First-principles data

Task: estimate the GAM result for N4 Nb1 Ta3 (#25) (remark: doubtful: it includes the strain energy of another functional's geometry).
Answer: formation energy -0.45 eV/atom

Task: estimate the r²SCAN result for WTaC2 (Pmm2).
Answer: formation energy -0.24 eV/atom

Q: What does RPA@r2SCAN give for Co1 Ir2 Ni1 (#119)?
A: The formation energy is 0.04 eV/atom.

Task: estimate the optB88-vdW result for Hf1 S4 Se2 Zr2 (#164).
Answer: formation energy -1.72 eV/atom

Q: What does HSE give for Mg3 Ru1 (#194)?
A: The formation energy is 0.02 eV/atom.

Q: What does r2SCAN-L give for Hf1 Mo4 Zr1 (#216)?
A: The formation energy is -0.15 eV/atom.

Task: estimate the SevenNet-0 (machine-learned potential) result for Al1 O1 Sc2 Ti1 (#123) (remark: doubtful: it relaxed to a cell whose proportions differ from the given one's by over 8%).
Answer: formation energy -1.45 eV/atom

Q: What does MACE-MPA-0 (machine-learned potential) give for Bi1 Na3 Nb2 O9 (#164)?
A: The formation energy is -2.08 eV/atom.

Q: What does rSCAN give for BaOBr (C2/m) (remark: doubtful: it includes the strain energy of another functional's geometry)?
A: The formation energy is -2.25 eV/atom.

Q: What does PET-OMat-S (machine-learned potential) give for Al7 Pt1 (#225)?
A: The formation energy is -0.23 eV/atom.

Q: What does SOGGA give for In2 O1 Sc4 (#139)?
A: The formation energy is -1.17 eV/atom.

Task: estimate the GGA-PBEsol result for Sc2O3 (Immm).
Answer: formation energy -3.58 eV/atom
In experiments on Sc2O3 (Ia-3), the formation enthalpy is -3.959 eV/atom (298 K).

Q: What does r²SCAN give for Cd4 S4 Te1 Zn1 (#82)?
A: The formation energy is -0.78 eV/atom.

Q: What does HSE give for As1 Ba1 Ru1 (#129)?
A: The formation energy is -0.82 eV/atom.

Task: estimate the PET-MAD-S 1.6 (machine-learned potential) result for Sn3Ge3S3TeSe2 (Cm).
Answer: formation energy -0.27 eV/atom

Task: estimate the LDA result for Ga2 Ni1 Se4 (#82).
Answer: formation energy -0.38 eV/atom

Task: estimate the PET-OMAD-S (machine-learned potential) result for P1 Pt1 Sr1 (#187).
Answer: formation energy -1.13 eV/atom

Q: What does GGA-PBEsol give for CsRb2K2H5 (C2/m)?
A: The formation energy is -0.19 eV/atom.

Q: What does r2SCAN+D3(BJ) give for Hf1 Mo1 S6 Ta1 (#156)?
A: The formation energy is -1.28 eV/atom.

Q: What does optB88-vdW give for At3 Br1 N4 Ti4 (#42) (remark: doubtful: it includes the strain energy of another functional's geometry)?
A: The formation energy is -1.43 eV/atom.

Task: estimate the LDA result for Ca1 Li1 N1 (#131) (remark: doubtful: it includes the strain energy of another functional's geometry).
Answer: formation energy -0.90 eV/atom
In experiments on Ca1 Li1 N1 (Pnma), the formation enthalpy is -217 kJ/mol (powder, high-temperature oxide melt drop solution calorimetry).

Q: What does WC give for Ba2 O1 Te1 (#129) (remark: doubtful: it includes the strain energy of another functional's geometry)?
A: The formation energy is -2.20 eV/atom.

Q: What does GGA-PBEsol give for brownmillerite Ca2Co2O5 (#46) (remark: not the ground state)?
A: The formation energy is -1.89 eV/atom.

Q: What does HSE give for Ba2 S3 Sn1 (#15) (remark: doubtful: it includes the strain energy of another functional's geometry)?
A: The formation energy is -1.66 eV/atom.